First-principles data

According to r2SCAN+rVV10, CuCsS₆ [P1̄] has a lattice constant a of 7.083 Å, a lattice constant b of 10.639 Å, a lattice constant c of 11.128 Å, a cell angle α of 74.41 degrees, a cell angle β of 86.07 degrees and a cell angle γ of 78.48 degrees. In the lab, HgIn2Te4 (I-4) shows a = 6.174 Å (tetragonal, chalcopyrite type). At the vdW-DF3-opt2 level, defect chalcopyrite HgIn2Te4 [I-4] shows a lattice constant a of 6.283 Å and a lattice constant c of 12.500 Å. As measured, SrZrO3 (Pnma) has a volume of 13.79 Å³/atom (diffraction). According to revPBE+D3, orthorhombic SZO [Pnma] has a volume of 13.9 Å³ per atom. Experiment gives ZnF2 (P42/mnm) a bulk modulus of 105 GPa. At the r2SCAN, Reuss's bound at 300 K level, rutile zinc fluoride [P4₂/mnm] shows a bulk modulus of 110 GPa. According to r2SCAN+D3, tetraberyllium boride (Be₄B) [P4/nmm] has an elastic constant C33 of 338 GPa, an elastic constant C44 of 191 GPa and an elastic constant C66 of 121 GPa. Experiment gives NiS2 (Pa-3) a = 5.687 Å. At the r2SCAN level, pyrite-type nickel disulfide [Pa3̄] shows a lattice constant a of 5.701 Å. As measured, Ni3B (Pnma) has a = 5.227, b = 6.613, c = 4.39 Å (powder XRD, on the paper's own axes). At the LAK level, Ni3B [Pnma] shows a lattice constant a of 5.200 Å, a lattice constant b of 6.661 Å and a lattice constant c of 4.415 Å. According to HSEsol, A15 vanadium-gallium (remark: in its own antiferromagnetic order) has a magnetic moment of 0.00 μB per atom. According to r2SCAN+D3, WAl₆Ca₄O₁₆ [I4̄3m] (remark: D3 may have made this false) has a formation energy of -3.19 eV per atom. At the r2SCANh level, Sn₄Ni₃ [C2/m] shows a bulk modulus of 118 GPa. As measured, Cs4PbBr6 (R-3c) has a volume of 42.84 Å³/atom (diffraction). According to vdW-DF-cx, zero-dimensional perovskite tetracesium lead hexabromide [R3̄c] has a volume of 41.8 Å³ per atom. At the r2SCAN+D3 level, MgZn2-type Al₂Hf shows a volume of 16.8 Å³ per atom. Experimentally, In2Eu3P4 (Pnnm) has a = 6.699, b = 16.097, c = 4.271 Å (90 K, diffraction, on the paper's own axes). At the LAK level, In₂Eu₃P₄ [Pnnm] shows a lattice constant a of 6.803 Å, a lattice constant b of 16.172 Å and a lattice constant c of 4.328 Å. At the HSE06+D3 level, Bi₄O₉B₂ [P2₁/c] shows an electronic permittivity of 4.78. At the r2SCAN level, 1T-chromium ditelluride shows a volume of 26.9 Å³ per atom. Measurements on Cu2ZnGeSe4 (I-42m) find a volume of 21.73 Å³/atom (diffraction). According to HSEsol, stannite Cu2ZnGeSe4 [I-42m] has a volume of 21.3 Å³ per atom.